First-principles data

| formula | symmetry | case | method | remark | result | experimental value |
|---|---|---|---|---|---|---|
| NbPd | P4/nmm | - | HISS | - | elastic constant C13 161.9 GPa; elastic constant C33 288.8 GPa; elastic constant C44 111.8 GPa; Poisson's ratio (Hill average) 0.374 | - |
| NiAs-type NbS | - | NiAs-type starting geometry | GGA-PBEsol | - | elastic constant C13 151.1 GPa; elastic constant C33 374.4 GPa; elastic constant C44 190.6 GPa; Poisson's ratio (Hill average) 0.265; longitudinal speed of sound in a polycrystal 7.119 km/s; transverse speed of sound in a polycrystal 4.025 km/s | - |
| BaZn2Si | R3m | - | r²SCAN | - | elastic constant C13 22.44 GPa; elastic constant C33 79.31 GPa; elastic constant C44 32.23 GPa; Poisson's ratio (Hill average) 0.241; longitudinal speed of sound in a polycrystal 4.101 km/s; transverse speed of sound in a polycrystal 2.395 km/s | - |
| Ba2CdSe2F2 | P-4m2 | - | GGA-PBEsol | - | elastic constant C13 38.69 GPa; elastic constant C33 61.24 GPa; elastic constant C44 31.41 GPa; median energy of the optical transitions 5.438 eV; Poisson's ratio (Hill average) 0.287; longitudinal speed of sound in a polycrystal 3.817 km/s | - |
| Pt2CoAl4 | P4/mmm | - | GGA-PBEsol | - | elastic constant C13 140.5 GPa; elastic constant C33 216.3 GPa; elastic constant C44 79.26 GPa; largest spin moment on one atom 0.992 μB; Poisson's ratio (Hill average) 0.334; longitudinal speed of sound in a polycrystal 5.211 km/s | - |
| PbZnOTe | P63mc | - | GGA-PBEsol | - | elastic constant C13 42.48 GPa; elastic constant C33 75.02 GPa; elastic constant C44 22.61 GPa; Poisson's ratio (Hill average) 0.332; longitudinal speed of sound in a polycrystal 3.386 km/s; transverse speed of sound in a polycrystal 1.697 km/s | - |
| BeZn2SeTe2 | P3m1 | - | r²SCAN | - | elastic constant C13 30.35 GPa; elastic constant C33 118.3 GPa; elastic constant C44 27.39 GPa; Poisson's ratio (Hill average) 0.268; longitudinal speed of sound in a polycrystal 4.306 km/s; transverse speed of sound in a polycrystal 2.424 km/s | - |
| Ag2AuIn | P4/mmm | in the Ni2AuIn lattice | r²SCAN | - | elastic constant C13 358.5 GPa; elastic constant C33 374.9 GPa; elastic constant C44 154.7 GPa; Poisson's ratio (Hill average) 0.430; longitudinal speed of sound in a polycrystal 5.203 km/s; transverse speed of sound in a polycrystal 1.825 km/s | - |
| Li2AgAsI6 | R-3 | - | GGA-PBEsol | - | elastic constant C13 14.30 GPa; elastic constant C33 34.36 GPa; elastic constant C44 9.00 GPa; Poisson's ratio (Hill average) 0.291; longitudinal speed of sound in a polycrystal 2.620 km/s; transverse speed of sound in a polycrystal 1.421 km/s | - |
| PtAl | R-3m | - | r²SCAN | - | elastic constant C13 140.2 GPa; elastic constant C33 398.4 GPa; elastic constant C44 78.43 GPa; Poisson's ratio (Hill average) 0.353; longitudinal speed of sound in a polycrystal 4.702 km/s; transverse speed of sound in a polycrystal 2.239 km/s | - |
| AlB6As7 | R3 | - | GFN1-xTB (tight binding) | - | elastic constant C13 59.66 GPa; elastic constant C33 300.6 GPa; elastic constant C44 88.95 GPa; Poisson's ratio (Hill average) 0.210; Vickers hardness (empirical estimate) 14.93 GPa; longitudinal speed of sound in a polycrystal 7.204 km/s | - |
| CaInAlF6 | P312 | - | r²SCAN | - | elastic constant C13 24.01 GPa; elastic constant C33 30.81 GPa; elastic constant C44 9.83 GPa; Poisson's ratio (Hill average) 0.386; longitudinal speed of sound in a polycrystal 3.870 km/s; transverse speed of sound in a polycrystal 1.668 km/s | - |
| TlLiZnS2 | I-4m2 | - | AM05 | - | elastic constant C13 24.13 GPa; elastic constant C33 54.94 GPa; elastic constant C44 12.11 GPa; Poisson's ratio (Hill average) 0.301; longitudinal speed of sound in a polycrystal 3.382 km/s; transverse speed of sound in a polycrystal 1.804 km/s | - |
| Mg2LuSbO6 | R3 | in the Mg2ScSbO6 lattice | r²SCAN | - | elastic constant C13 121.3 GPa; elastic constant C33 279.9 GPa; elastic constant C44 105.9 GPa; Poisson's ratio (Hill average) 0.287; longitudinal speed of sound in a polycrystal 6.870 km/s; transverse speed of sound in a polycrystal 3.757 km/s | - |
| YZrN2 | P4/mmm | - | r²SCAN | - | elastic constant C13 97.80 GPa; elastic constant C33 449.3 GPa; elastic constant C44 147.4 GPa; Poisson's ratio (Hill average) 0.210; longitudinal speed of sound in a polycrystal 8.004 km/s; transverse speed of sound in a polycrystal 4.850 km/s | - |
| CrFe5Ga2 | I4/mmm | - | r²SCAN | doubtful: it relaxed to a cell whose proportions differ from the given one's by over 8% | elastic constant C13 95.94 GPa; elastic constant C33 270.5 GPa; elastic constant C44 89.30 GPa; largest spin moment on one atom 2.787 μB; Poisson's ratio (Hill average) 0.322; longitudinal speed of sound in a polycrystal 5.309 km/s | - |
| RaAgSH | P4/nmm | - | GGA-PBEsol | - | elastic constant C13 37.69 GPa; elastic constant C33 58.00 GPa; elastic constant C44 30.33 GPa; Poisson's ratio (Hill average) 0.293; longitudinal speed of sound in a polycrystal 3.332 km/s; transverse speed of sound in a polycrystal 1.802 km/s | - |
| Pu4YCo3 | I4/mcm | - | r²SCAN | doubtful | elastic constant C13 29.88 GPa; elastic constant C33 95.66 GPa; elastic constant C44 15.38 GPa; largest spin moment on one atom 4.899 μB; Poisson's ratio (Hill average) 0.378; longitudinal speed of sound in a polycrystal 2.575 km/s | - |
| ScCr2B6 | P6/mmm | - | HSE | - | elastic constant C13 59.25 GPa; elastic constant C33 377.7 GPa; elastic constant C44 193.5 GPa; largest spin moment on one atom 2.552 μB; Poisson's ratio (Hill average) 0.114; longitudinal speed of sound in a polycrystal 10.46 km/s | - |
| Rb2CaF2I2 | I4/mmm | - | PBEsol+D3 | - | elastic constant C13 7.53 GPa; elastic constant C33 38.95 GPa; elastic constant C44 10.66 GPa; Poisson's ratio (Hill average) 0.239; longitudinal speed of sound in a polycrystal 3.240 km/s; transverse speed of sound in a polycrystal 1.898 km/s | - |
| TiZnGa2 | P4/mmm | - | HSE03 | - | elastic constant C13 60.93 GPa; elastic constant C33 222.6 GPa; elastic constant C44 65.02 GPa; Poisson's ratio (Hill average) 0.231; longitudinal speed of sound in a polycrystal 5.485 km/s; transverse speed of sound in a polycrystal 3.243 km/s | - |
| Ru2NiAl | P4/mmm | - | r²SCAN | - | elastic constant C13 198.9 GPa; elastic constant C33 346.9 GPa; elastic constant C44 176.3 GPa; Poisson's ratio (Hill average) 0.281; longitudinal speed of sound in a polycrystal 6.648 km/s; transverse speed of sound in a polycrystal 3.667 km/s | - |
| bct Sn | I4/mmm | - | GGA-PBEsol | - | elastic constant C13 54.18 GPa; elastic constant C33 51.16 GPa; elastic constant C44 23.46 GPa; Poisson's ratio (Hill average) 0.428; longitudinal speed of sound in a polycrystal 2.895 km/s; transverse speed of sound in a polycrystal 1.025 km/s | Sn (I41/amd): longitudinal speed of sound 3.32 km/s (298 K), transverse speed of sound 1.67 km/s (293 K, isotropic solid); Sn (tetragonal, I41/amd): Poisson's ratio 0.33 (298 K) |
| Cu2Cr3TaS8 | R-3m | - | r²SCAN | not the ground state | elastic constant C13 64.65 GPa; elastic constant C33 155.3 GPa; elastic constant C44 44.30 GPa; largest spin moment on one atom 2.873 μB; Poisson's ratio (Hill average) 0.302; longitudinal speed of sound in a polycrystal 5.689 km/s | - |
| GeSeO | P31 | - | GGA-PBEsol | - | elastic constant C13 22.98 GPa; elastic constant C33 73.11 GPa; elastic constant C44 26.12 GPa; Poisson's ratio (Hill average) 0.257; longitudinal speed of sound in a polycrystal 3.640 km/s; transverse speed of sound in a polycrystal 2.081 km/s | - |
| PbGeSeO6 | P312 | - | GGA-PBEsol | - | elastic constant C13 65.66 GPa; elastic constant C33 143.4 GPa; elastic constant C44 45.37 GPa; Poisson's ratio (Hill average) 0.300; longitudinal speed of sound in a polycrystal 5.434 km/s; transverse speed of sound in a polycrystal 2.905 km/s | - |
| Rb4CdAs2 | R-3m | in the K4CdAs2 lattice | r²SCAN | - | elastic constant C13 14.24 GPa; elastic constant C33 44.84 GPa; elastic constant C44 4.35 GPa; Poisson's ratio (Hill average) 0.360; longitudinal speed of sound in a polycrystal 2.953 km/s; transverse speed of sound in a polycrystal 1.380 km/s | - |
| VSi2 | I4/mmm | in the VGe2 lattice | GGA-PBEsol | - | elastic constant C13 33.12 GPa; elastic constant C33 225.6 GPa; elastic constant C44 144.8 GPa; Poisson's ratio (Hill average) 0.119; longitudinal speed of sound in a polycrystal 7.394 km/s; transverse speed of sound in a polycrystal 4.863 km/s | unstrained VSi2 (P6222): Poisson's ratio 0.158 (single crystal, Hill average of measured single-crystal elastic constants), transverse speed of sound 5.535 km/s (ultrasonic); unstrained VSi2 (P6422): longitudinal speed of sound 8.76 km/s (by ultrasonic measurement) |
| CaZnPH | R-3m | - | GGA-PBEsol | - | elastic constant C13 29.21 GPa; elastic constant C33 111.1 GPa; elastic constant C44 47.46 GPa; Poisson's ratio (Hill average) 0.198; longitudinal speed of sound in a polycrystal 6.129 km/s; transverse speed of sound in a polycrystal 3.760 km/s | - |
| CoPtAgAl3 | I4/mmm | - | GGA-PBEsol | - | elastic constant C13 139.3 GPa; elastic constant C33 155.4 GPa; elastic constant C44 74.49 GPa; largest spin moment on one atom 0.739 μB; Poisson's ratio (Hill average) 0.359; longitudinal speed of sound in a polycrystal 4.882 km/s | - |
| Ta2CrOs | P4/mmm | - | GGA-PBEsol | - | elastic constant C13 176.6 GPa; elastic constant C33 489.2 GPa; elastic constant C44 92.88 GPa; Poisson's ratio (Hill average) 0.315; longitudinal speed of sound in a polycrystal 5.095 km/s; transverse speed of sound in a polycrystal 2.649 km/s | - |
| Fe5BSi2 | I4/mcm | - | r²SCAN | - | elastic constant C13 94.05 GPa; elastic constant C33 340.6 GPa; elastic constant C44 88.65 GPa; largest spin moment on one atom 2.281 μB; Poisson's ratio (Hill average) 0.263; longitudinal speed of sound in a polycrystal 6.994 km/s | - |